DFT results

ordered GaAs0.5Sb0.5 (P-4m2), biaxially strained by +0.75% in the (001) plane | B1WC | calculated minimum direct energy gap: 0.697 eV [measured: unstrained GaAs0.5Sb0.5 (alloy, F-43m): band gap = 0.81 eV]
ordered Cd0.6Zn0.4S0.8Se0.2 (R3m) | MACE-MPA-0 (machine-learned potential) (remark: without LO-TO splitting) | maximum zone-center phonon frequency (no LO-TO splitting): 306 1/cm
ordered PbSe0.8Te0.2 (R-3m), biaxially strained by +2% in the (0001) plane | SevenNet-0 (machine-learned potential) (remark: without LO-TO splitting) | maximum zone-center phonon frequency (no LO-TO splitting): 133 1/cm
Rb2MnPbS4 (I-42m) | PBEsol+DMFT (remark: not the ground state) | calculated band gap Eg: 1.68 eV
2H-Ag | LDA | electronic density of states near the Fermi level (within about 0.2 eV): 0.276 states/eV per atom | ⟨vF⟩: 13.43 10⁵ m/s
B2 PdAl (Pm-3m), biaxially strained by -1.2% in the (001) plane | SG4 (remark: doubtful: the k-mesh, or the interpolation on it, may be too coarse) | frequency of the lowest Γ-point optical mode (negative values denote imaginary frequencies): 243.5 1/cm
ordered In0.4Al0.6P0.4Sb0.6 (R3m) | PET-OMat-S (machine-learned potential) | frequency of the lowest Γ-point optical mode (negative values denote imaginary frequencies): 31.22 1/cm
TlFeB2O6 (R-3) | PBEsol (remark: not the ground state) | hole effective mass (harmonic mean over directions): 1.924 m0 | arithmetic mean of the Voigt and Reuss shear moduli: 62.95 GPa | Hill-averaged Young's modulus: 166.3 GPa | elastic stiffness constant C11: 300.3 GPa | elastic stiffness constant C12: 136.8 GPa | elastic stiffness constant C13: 105.5 GPa
beta-WB (Cmcm) | mBEEF | electronic density of states near the Fermi level (within about 0.2 eV): 0.379 states/eV per atom | ⟨vF⟩: 6.910 10⁵ m/s
MgBeSn2As4 (I-4) | SCAN0 | calculated minimum direct energy gap: 1.929 eV
ordered Al1.5Ga0.5PBi (C2) | PBEsol+D3(BJ) | mixing enthalpy with respect to I-42d Al2PBi and I-42d Ga2PBi: 1.997 meV/atom
HfTeH2 (R3m) | vdW-DF-cx | bulk modulus B: 98 GPa
GaAlAsSb (Pmc21) | r²SCAN (remark: without LO-TO splitting) | maximum zone-center phonon frequency (no LO-TO splitting): 352 1/cm
ZrO2 (P42/nmc), -1% uniaxial strain along [001] | MS-B86bl | mean atomic volume: 11.5 A^3/atom [measured: unstrained ZrO2 (P42/nmc): volume = 11.16 Å³/atom (diffraction)]
Al4P3As (Amm2), -4.5% biaxial strain in the (010) plane, other dimensions held | r²SCAN | strain energy per atom: 61.61 meV/atom | mean in-plane stress (negative in compression): -11.30 GPa
CsInF2Cl2 (P4/mmm) | PBEsol | isotropic aggregate VS: 2.259 km/s | elastic-constant Debye temperature TD: 256.2 K